DFT results

* UO2F2 (R-3m): HSE06+D3(BJ) computed band gap 4.99 eV
* RuNi4 (Immm), (010) surface, 7.1 Å film: GGA-PBEsol computed band gap 0.00 eV
* monoclinic Cs2S4SrZn2 (C2/m, No. 12), (110)-oriented surface, 11.8 Å film: HISS computed band gap 3.92 eV
* tetragonal ordered Sn0.5Si0.5C3 (I-4, No. 82): HSE computed band gap 2.32 eV
* tetragonal Al3As5B2 (I-4m2, No. 119), (100)-oriented surface, 5.6 Å film: HISS computed band gap 0.00 eV
* orthorhombic ordered In0.2Ga0.2Al0.6Sb (Imm2, No. 44), (010)-oriented surface, 8.8 Å film: mBEEF computed band gap 0.99 eV
* monoclinic CNb2Se2 (C2/m, No. 12): HSE06+D3(BJ) computed band gap 0.00 eV
* trigonal CrCs2H6Mg (P-3m1, No. 164): r2SCANh computed band gap 1.64 eV
* orthorhombic Nb11W (Immm, No. 71), (001)-oriented surface, 14.7 Å film: HSE computed band gap 0.00 eV
* Tl5Br4I (C2/m): HSE computed band gap 2.95 eV
* orthorhombic Ba3OSi (Pnma, No. 62), (001)-oriented surface, 3.7 Å film: SG4 computed band gap 0.18 eV [lab value: bulk Ba3OSi (orthorhombic inverse perovskite, Pnma): band gap = 0.62 eV (ceramic, 300 K, diffuse reflectance)]
* Cu2In2Sb (C2/m), (100) surface, 8.6 Å film: HSE computed band gap 0.00 eV
* hexagonal BaSe3Ta (P63/mmc, No. 194), (10-10)-oriented surface, 6.1 Å film: r²SCAN computed band gap 0.00 eV
* NbO2I (Pnma): LDA computed band gap 0.81 eV
* orthorhombic FeGa3Mg2 (Cmcm, No. 63), (010)-oriented surface, 8.5 Å film: HSE computed band gap 0.00 eV
* tetragonal Cu2Pd5Sb (I4/mmm, No. 139), (100)-oriented surface, 10.1 Å film: HSE computed band gap 0.00 eV
* monoclinic AuBa4Cu2 (C2/m, No. 12): r²SCAN computed band gap 0.00 eV
* orthorhombic Ga2InSb3 (C2221, No. 20), (110)-oriented surface, 12.0 Å film: r2SCAN-L computed band gap 0.00 eV
* stannite CdCu2GeSe4 (I-42m, No. 121), (100)-oriented surface, 14.3 Å film: GGA-PBEsol computed band gap 0.64 eV [lab value: bulk CdCu2GeSe4 (α, stannite type, I-42m): band gap = 1.2 eV]
* Sc2PAs (P63/mmc), (11-20) surface, 9.4 Å film: TASK computed band gap 0.00 eV
* orthorhombic Ag5Cu3Ti (Imm2, No. 44): HSE computed band gap 0.00 eV
* NbAu (Cmme), (100) surface, 5.4 Å film: GGA-PBEsol computed band gap 0.00 eV
* OII-HfO2, (010)-oriented surface, 9.9 Å film: r2SCAN+rVV10 computed band gap 4.26 eV [lab value: bulk HfO2 (phase not stated): band gap = 6.0 eV]
* orthorhombic AsGa2InSb2 (Imm2, No. 44): HSE computed band gap 0.59 eV